DFT results

r2SCAN+U shifted to the HSE06 gap gives monoclinic CaNi2O4 in No. 15 a real part of the refractive index at 589 nm with the electric field 17° off the a axis of 2.40, a n(589 nm) at 56° from c of 2.50 and a refractive index n_b at 589 nm of 2.71.

DFT (r2SCAN) predicts that orthorhombic Li4Ba3P4 in No. 71 has an electron density-of-states effective mass of 1.6 m₀, a N_c at 300 K of 5.2e+19 per cm³, an energy difference between the first and second conduction bands of 0.62 eV, a hole effective mass m_h* of 0.53 m₀, a m_h* (DOS) of 1.3 m₀ and a N_v at 300 K of 3.6e+19 per cm³.

r2SCAN with spin–orbit coupling gives C14 Laves phase TiFe2 in No. 194 a magnetocrystalline anisotropy constant of -0.22 MJ/m³, a magnetocrystalline energy of -0.027 meV per magnetic atom and a net spin magnetization of 1.00 T.

DFT (r2SCAN) gives ScCu2Au8 in C2/m a mean imaginary part of the interband dielectric function from 800 to 2500 nm of 46.

r2SCAN+U predicts that orthorhombic NiScGaO4 in No. 74 has an electron occupation of the 4p subshell per gallium atom of 0.7, a DOS-weighted average of E − E_VBM over occupied Ga 4p states of -4.18 eV, an electron occupation of the 2p subshell per oxygen atom of 5.0 and a DOS-weighted average of E − E_VBM over occupied O 2p states of -3.00 eV.

r2SCAN+U+rVV10 gives trigonal Mn2AtCl3 in No. 164 an unsigned on-site spin magnetic moment (Mn, w/ SOC) of 4.50 μB.

hybrid DFT (HSE06) gives NaCaDyF6 in P3 (remark: 4f levels left out) a calculated bandgap of 9.9 eV.

DFT (r2SCAN) predicts that tetragonal Mg2RhSi2 in No. 127 has a free-carrier plasma energy without interband screening of 3.90 eV, a minimum Drude plasma frequency over polarization directions of 3.38 eV, a lowest plasmon frequency of 16.40 eV, a solar absorptance of an opaque sample of 52 %, a visible light transmission (VLT) through a 10 nm film of 27 % and a hyperbolic bandwidth of 0.00 eV.

DFT (r2SCAN) predicts that monoclinic Na2CeAg2S4 in No. 12 has a cell volume per atom of 22 Å^3/atom.

hybrid DFT (HSE06) gives orthorhombic ZrSnS3 in No. 62 a calculated bandgap of 1.5 eV. Experimentally, it has a band gap of 1.21 eV (powder, optical measurement).

DFT (r2SCAN) gives AcScNpO6 in P-31c an E_f of -3.5 eV per atom.

hybrid DFT (HSE06) predicts that triclinic Mo2(PO4)3 in No. 1 has a highest Mo on-site moment magnitude within atom-centered spheres of 1.09 μB.

DFT (r2SCAN) predicts that orthorhombic Ba3Sr3Ag4 in No. 38 has a reflectivity for light of wavelength 450 nm of 50 %, a reflectivity for light of wavelength 550 nm of 55 %, a reflectivity for light of wavelength 633 nm of 63 % and a reflectivity for light of wavelength 650 nm of 64 %.

DFT (r2SCAN) gives Pd8Si2Bi in C2/m a zz component of the Si electric-field-gradient tensor in its principal axis system of -0.88 ×10²¹ V/m², an EFG asymmetry parameter η at the Si site of 0.26, a zz component of the Bi electric-field-gradient tensor in its principal axis system of -32.7 ×10²¹ V/m², an EFG asymmetry parameter η at the Bi site of 0.45, a magnitude of C_Q(Bi) of 334 MHz and a highest Bi NQR frequency of 54.7 MHz.

DFT (r2SCAN) gives tetragonal CsRbCdF4 in No. 107 a cell volume per atom of 20 Å^3/atom.

r2SCAN+rVV10 gives monoclinic C11H9N3O2 in No. 4 an energy above the hull (EAH) of 230 meV atom⁻¹, an E_coh per atom of 5.19 eV per atom and a density of 1.55 g/cm3.

DFT (r2SCAN) gives orthorhombic Mg9Ag11Al4 in No. 65 a silver 4d density of states at the Fermi energy per eV per silver atom of 0.035 and an aluminum 3p density of states at the Fermi energy per eV per aluminum atom of 0.39.

DFT (r2SCAN) gives orthorhombic CaHfZr2N4 in No. 74 a Drude plasma energy ħΩ_p of 5.53 eV, a √⟨v_F²⟩ of 8.17 ×10⁵ m/s, a ρ_0 × λ of 13.7 ×10⁻¹⁶ Ω m², a smallest principal plasma frequency of 5.33 eV, a largest intraband plasma frequency of 5.78 eV and a ρ_0λ along the best axis of 12.8 ×10⁻¹⁶ Ω m².

DFT (r2SCAN) predicts that ScCo6P4 in P-6m2 has an electron occupation of the 3d subshell per scandium atom of 2.0, a Sc 3d-band center vs. E_F (occupied states) of -3.37 eV, an electron occupation of the 3d subshell per cobalt atom of 7.9, a Co 3d-band center vs. E_F (occupied states) of -2.43 eV, an electron occupation of the 3p subshell per phosphorus atom of 3.7 and a P 3p-band center vs. E_F (occupied states) of -5.63 eV.

r2SCAN+U+rVV10 predicts that monoclinic CsCdVCl6 in No. 5 has a Curie-Weiss temperature θ_CW of -3.2 K.

DFT (r2SCAN) gives tetragonal CoIr2Al3 in No. 123 a compression modulus of 228 GPa.

DFT (r2SCAN) gives Sc8CoAg2 in Cm a cell volume per atom of 22 Å^3/atom.

r2SCAN+U+rVV10 gives tetragonal Tl3Mn2Cl7 in No. 139 a valence-band separation E_v1 − E_v2 within the VBM spin channel of 0.00 eV.

r2SCAN+rVV10 predicts that tetragonal YBi2Cu2O4S2 in No. 139 has a calculated bandgap of 0.0 eV.

DFT (r2SCAN) gives tetragonal LaNiAuSn2 in No. 129 an electron occupation of the 5d subshell per lanthanum atom of 2.3, a La 5d-band center vs. E_F (occupied states) of -2.41 eV, an electron occupation of the 4f subshell per lanthanum atom of 0.2, a La 4f-band center vs. E_F (occupied states) of -1.68 eV, an electron occupation of the 3d subshell per nickel atom of 8.9 and a Ni 3d-band center vs. E_F (occupied states) of -1.95 eV.

DFT (r2SCAN) gives orthorhombic RhPd3Sb2 in No. 72 a ρλ product along the least favorable axis of 35.1 ×10⁻¹⁶ Ω m².

DFT (r2SCAN) predicts that trigonal Rh4IrPt7 in No. 164 has a real part of the dielectric constant at a wavelength of 633 nm of -30 and an imaginary part of the dielectric constant at a wavelength of 633 nm of 26.

DFT (r2SCAN) predicts that tetragonal KAuO in No. 139 has an electron occupation of the 3p subshell per potassium atom of 6.0, a DOS-weighted average of E − E_VBM over occupied K 3p states of -13.15 eV, an electron occupation of the 5d subshell per gold atom of 9.4, a DOS-weighted average of E − E_VBM over occupied Au 5d states of -3.05 eV, an electron occupation of the 2p subshell per oxygen atom of 5.1 and a DOS-weighted average of E − E_VBM over occupied O 2p states of -3.07 eV.

DFT (r2SCAN) predicts that hexagonal YScPt4Al2 in No. 187 has a Drude plasma energy ħΩ_p of 4.61 eV, a √⟨v_F²⟩ of 5.52 ×10⁵ m/s, a ρ_0 × λ of 14.0 ×10⁻¹⁶ Ω m², a smallest principal plasma frequency of 3.60 eV, a largest intraband plasma frequency of 5.03 eV and a ρ_0λ along the best axis of 12.0 ×10⁻¹⁶ Ω m².

hybrid DFT (HSE06) predicts that orthorhombic Li2AgRhF8 in No. 65 has a highest Rh on-site moment magnitude within atom-centered spheres of 0.61 μB, a highest Ag on-site moment magnitude within atom-centered spheres of 0.59 μB and a highest F on-site moment magnitude within atom-centered spheres of 0.11 μB.

DFT (r2SCAN) gives trigonal Y2Cu2SnGe in No. 156 a mean net atomic charge of Y from Bader analysis of 1.66 e, a mean net atomic charge of Cu from Bader analysis of -0.57 e, a mean net atomic charge of Sn from Bader analysis of -1.00 e and a mean net atomic charge of Ge from Bader analysis of -1.18 e.

hybrid DFT (HSE06) predicts that trigonal Sm2O2Se in No. 164 (remark: 4f levels left out) has a calculated direct band gap of 3.52 eV.